Calculated properties

B2 NiMn (Pm-3m), (110) surface, 8.1 Å film by WC => calculated energy gap 0.00 eV; vs experimental value: bulk NiMn (L1_0, P4/mmm): band gap = 0 eV (a metal, no gap)
HgMg₃S₂Se₂(112̄0) slab (P3m1), 4.1 Å film by DFT (PBEsol) => surface energy per unit area 0.26 J m⁻²
Sc₂Y₂AlN₅ (R3m), neutral V_Y defect (site 2 of 2), 30-atom cell by B3LYP => calculated largest E_g near the Fermi energy 1.116 eV, calculated E_LUMO − E_HOMO 0.000 eV, highest spin moment of any atom 0.195 μ_B
CrMnAs₂, (010) slab, about 12 Å thick (on the ordered crystal's own axes), with V for the outermost Cr by DFT (PBEsol) => average DOS within approximately ±0.2 eV of the Fermi level 0.879 states/eV per atom, spin polarization ratio near the Fermi energy 17.60 %
α-Pt₂Si(100) slab, 9.8 Å film by MACE-MPA-0 (machine-learned potential) (remark: doubtful) => surface energy per unit area 1.42 J m⁻²
O3-type NaCrS₂ (R3̄m), Br_S defect, 1 in 14 by AM05 => calculated largest E_g near the Fermi energy 0.683 eV, calculated E_LUMO − E_HOMO 0.000 eV
CuAlSiSe₄ (I4̄), neutral V_Al defect, 35-atom cell by DFT (r2SCAN) => total spin magnetic moment of the cell 1 μ_B, highest spin moment of any atom 0.112 μ_B
Zr2InN (P63/mmc), Mo substituting for Zr, 1 in 16 by DFT (r2SCAN) => a-axis lattice constant 3.272 angstrom, cell length c 14.89 angstrom, doped-site bond distance d_avg, averaged over the 3 nearest neighbours 2.267 angstrom, ΔV/V (per-atom volumes) -1.338 %
GaAl₂B₂N₅ (Cm) by PW91 => calculated largest E_g near the Fermi energy 3.057 eV, calculated E_LUMO − E_HOMO 3.057 eV
ZrTiSi₄(010) slab (Amm2), 5.4 Å film by DFT (PBEsol) => surface energy per unit area 2.24 J m⁻²
SiGe (Cm), (010) surface, 6.0 Å film, hydrogen-capped by GLLB-SC => calculated energy gap 2.18 eV; vs experimental value: Si0.5Ge0.5 (alloy, amorphous): optical gap = 1.45 eV (film, hydrogenated a-Si,Ge:H, about 50 at.% Ge, glow discharge, Tauc plot)
GaAlAsSb (R3m) by DFT (PBEsol) => K_0 61 GPa
GeBi2Te4, neutral Bi vacancy (site 1 of 2) in a sheet, under +1% of biaxial strain in its plane, 28-atom cell, from the pure elements by DFT (r2SCAN) (remark: doubtful: it includes the strain energy of another functional's geometry) => formation energy E_f 1.44 eV
Sc₂O₂Se (I4/mmm), neutral V_O defect, 25-atom cell by DFT (PBEsol) => average outward displacement of the defect's nearest neighbors 0.017 angstrom, largest displacement magnitude among host-lattice atoms 0.096 angstrom
NbSe₂ (P6₃/mmc), atomically thin sheet, 3 layers by DFT-LDA => workfunction 5.86 eV; vs experimental value: NbSe2 (P63/mmc): work function = 5.9 eV
CsCl-type MgY(110) slab, 16.1 Å film by DFT (PBE) => average DOS within approximately ±0.2 eV of the Fermi level 1.342 states/eV per atom
B32 LiGa, neutral V_Ga defect, 32-atom cell by DFT (r2SCAN) => average DOS within approximately ±0.4 eV of the Fermi level 0.150 states/eV per atom
TiNbRu₂ (Fm3̄m), Fe_Ru defect, 1 in 16 by DFT (PBE) => a-axis lattice constant 6.247 angstrom, doped-site bond distance d_avg, averaged over the 8 nearest neighbours 2.656 angstrom, ΔV/V (per-atom volumes) -0.409 %
Pt₃PdSi₂ (C222), neutral V_Pt defect (site 2 of 3), 24-atom cell by TPSS => average DOS within approximately ±0.4 eV of the Fermi level 0.343 states/eV per atom
MgHgSeTe (P3m1), neutral V_Se defect, 36-atom cell by DFT (PBEsol) => average outward displacement of the defect's nearest neighbors -0.096 angstrom, largest displacement magnitude among host-lattice atoms 1.767 angstrom
ZnGeAs₂, (110) slab, about 8 Å thick, with Bi for the outermost As by hybrid DFT (HSE06) => calculated energy gap 0.62 eV
BiSbSeTe₂ (P1) by hybrid DFT (HSE06) => calculated largest E_g near the Fermi energy 0.638 eV, calculated E_LUMO − E_HOMO 0.638 eV
Y₂TaNbO₈ (Immm) by AM05 => mean atomic volume 13.2 A^3/atom
Sr2PbO4-type Cd₂SnO₄(010) slab, 14.9 Å film by DFT-LDA => conduction band minimum below the vacuum level 5.67 eV
In₃GaP₄ (Pmm2), Mg_In defect (site 2 of 2), under +1.5% of biaxial strain in the (001) plane, 1 in 12 by DFT (PBEsol) => energy of substitution 0.09 eV
WVSi₄ (P1̄) by DFT (PBEsol) => average DOS within approximately ±0.4 eV of the Fermi level 0.317 states/eV per atom
Ni₂As (P6̄2m) by PW91 => average DOS within approximately ±0.4 eV of the Fermi level 0.610 states/eV per atom
SnGeSiN₄ (Pm), neutral Si_Sn defect (site 1 of 2), 28-atom cell by DFT (r2SCAN) => calculated largest E_g near the Fermi energy 2.321 eV, calculated E_LUMO − E_HOMO 2.321 eV
Ti₄O₅(100) slab (I4/m), 6.6 Å film by DFT (PBE) => average DOS within approximately ±0.2 eV of the Fermi level 0.399 states/eV per atom
Pt₃Hg(111) slab (Pm3̄m), 11.6 Å film by optB88-vdW => workfunction 5.09 eV
Ga₂AlAs₂Sb(010) slab (Cm), 6.3 Å film by hybrid DFT (HSE06) => calculated energy gap 0.84 eV
GeSiCSn(112̄0) slab (R3m), 7.5 Å film by DFT (PBEsol) (remark: doubtful: the gap is so narrow that the bands may be crossed or inverted) => calculated energy gap 0.13 eV